We ran DFT (PBEsol) on NiCuTe (F-43m) (at 15 GPa) and found that its volume is 14.6 Å³/atom.
We ran optB88-vdW on tetragonal Al3CoRu2 (P4/mmm, #123) and found that its formation energy is -0.63 eV/atom.
We ran DFT (PBEsol) on orthorhombic RhRu7 (Fmm2, #42) and found that its electron-phonon coupling constant λ is 0.430 and its electrons' mean free path at 300 K is 7.772 nm.
When Ruddlesden-Popper Sr2TiO4 (I4/mmm) is calculated with HISS, the computed band gap is 4.25 eV. Measurements on Sr2TiO4 (I4/mmm) find a band gap of 3.46 eV (K2MgF4-type layered perovskite, powder, diffuse reflectance spectroscopy).